Simulation summary

Ca4Se3Cl2 [No. 12] by r2SCAN+rVV10 => volume 27.6 Å³/atom
Sr3InP3 [Pnma] by DFT-r2SCAN => volume 27.8 Å³/atom [experimental value: volume 27.47 Å³/atom (diffraction)]
Al2TeSe2 [I41md] by diffusion Monte Carlo on cohesion (with LDA's fixed nodes) => cohesive energy by diffusion Monte Carlo 3.84 eV per atom
V2Ru3In [No. 123] by DFT-PBEsol => formation energy -0.22 eV/atom
Ca4Sn3O10 [Cmce] by r2SCANh => formation energy -2.36 eV/atom
Zn2Sn2Sb3N(31-1) surface [No. 5] by DFT-r2SCAN => surface energy 0.43 J/m2
Sc3Co2 [C2/m] by DFT-PBEsol => bulk modulus 92 GPa
Rb2TeSe4 [C2/m], (22-1) surface by r2SCAN+rVV10 => surface energy 0.32 J/m2
RbInTe2 [I4/mcm] by GW (G0W0 from r2SCAN) => computed band gap 2.46 eV
Fe2O(PO4) [C2/c] by derived from the RPA on the spins' coupling (on r2SCAN+U's orbitals) => lead of the best antiparallel order over parallel spins by the RPA 48 meV per magnetic atom
CaCoNiSi2 [No. 119] by PBEsol with the coupling to phonons => Sommerfeld coefficient γ 9.97 mJ/(mol K²)
Ca2NiAlO5(001) surface [No. 46] by DFT-r2SCAN => surface energy 1.58 J/m2
Ta5B6 [No. 65] by DFT-r2SCAN => formation energy -0.85 eV/atom
Sc2ZrN3 [No. 164] by DFT-r2SCAN => magnetic moment 0.00 μB/atom
ZnIn2O4 [No. 74] by DFT-r2SCAN => volume 12.6 Å³/atom
Zr4AlC3 [P63/mmc], (10-10) surface by DFT-r2SCAN => work function 3.33 eV